Computed values

lanthanum titanium antimonide (La₃TiSb₅) [P6₃/mcm, No. 193] by r2SCAN (remark: without dispersion, so weakly bound layers or chains may lie too far apart) -> cell parameter a 9.606 Å, unit cell dimension c 6.332 Å [experiment: a = 9.532 Å (295 K, powder X-ray diffraction)]
InGaZnO₄ with an amorphous structure, O atom (bonded to 1 In, 1 Ga and 1 Zn; to 2 In, 1 Ga and 1 Zn without the defect; 2.86 Å from the defect) at interstitial H (charge -1; as H on metal; nearest metals In at 1.9 Å, In at 2.0 Å, Zn at 3.3 Å, Zn at 3.3 Å and Ga at 3.3 Å) by r2SCAN (remark: not checked against measurements; a learned potential made the glass; usually not the lowest form at this charge; without the cell's charged background, about 0.2 eV higher per unit of positive charge; with the core hole its sign may differ) -> initial-state O 1s core-level binding energy shift relative to the O average in the defect-free film -0.91 eV, initial-state ΔBE(O 1s) vs. the same atom without the defect -0.47 eV
dried amorphous SiO₂ with 1.4 × 10¹⁴ free OH/cm² and strained, exposed surface Si, reaction O-H* + Ru(tmm)(CO)3 → O-Ru(CO)3(tmm·H)* (Ru(tmm)(CO)3 = tricarbonyl(trimethylenemethane)ruthenium) at a full inhibitor layer of aniline (bound by aniline → C6H6N* + H*; 1.4 per nm²), surface cell area 1.45 nm², p = 10 Pa by transition-state theory on optB88-vdW//r²SCAN+rVV10 (remark: not checked against measurements; a higher saddle may lie on the way; an unconfirmed saddle; one patch of a glass that a learned potential made; the product can fall back, so it assumes a further step that takes 1 s; the slab has a lower form; with estimated vibrations) -> log10(net TOF / s⁻¹) at 150 °C, without competing reactions -5.8, log10(net TOF / s⁻¹) at 250 °C, without competing reactions -7.2, log10(net TOF / s⁻¹) at 350 °C, without competing reactions -8.3
the gas-phase dissociative ionization e⁻ + AlCl(OiPr) → AlCl + OiPr⁺ (rearranged) + 2 e⁻ by B2GP-PLYP-D3(BJ)//ωB97X-D3(BJ) (remark: not checked against measurements) -> thermodynamic threshold (T = 0 K) 8.55 eV
beta-Si3N4 [P63/m], interstitial Fe, net spin 2 μB at charge 0 and 3 μB at charge -1, in a metastable form at charge -1 by HSE06 -> acceptor ionization energy (−/0) 5.12 eV, (−/0) thermodynamic transition level below the conduction band edge 0.65 eV
4H-SiC (P63mc) doped with arsenic to 1.0×10²¹ cm⁻³ (2.08% of the carbon sites), uncharged dopants in a regular array, each on a hexagonal site next to 4 silicon atoms, r2SCAN lattice as before doping, 3m symmetry at the dopant, SOC ignored by r2SCAN (remark: the same calculation in HSE06 missed its lab check; another form is close in energy, and other methods may prefer it) -> electron effective mass from the plasma frequency 0.441 m0, ħω_p 1.77 eV
orthorhombic tungsten ditelluride, r2SCAN-optimized geometry with lattice parameters a < b < c by r²SCAN+SOC + Boltzmann transport with a constant mean free path (remark: not checked against measurements; without dispersion, so weakly bound layers or chains may lie too far apart; its Fermi surface is small, so slight doping could change this greatly) -> transverse Lorentz-force magnetoresistance Δρ/ρ (mean over three axes, B × MFP = 100 T nm) 4.5 %, transverse Lorentz-force magnetoresistance Δρ/ρ (mean over three axes, B × MFP = 1000 T nm) 170 %, orbital magnetoresistance with field parallel to current (average of three axes, B times mean free path = 100 T nm) 1.1 %, orbital magnetoresistance with field parallel to current (average of three axes, B times mean free path = 1000 T nm) 12 %
zinc-blende ZnS [F4̄3m, No. 216], copper atom occupying a zinc lattice site (CuZn), lowest-energy structure taken separately for each charge by HSE06 (remark: not checked against measurements) -> isotropic elastic dipole in charge state -1 with the Fermi level at the VBM (positive for lattice expansion) -1.9 eV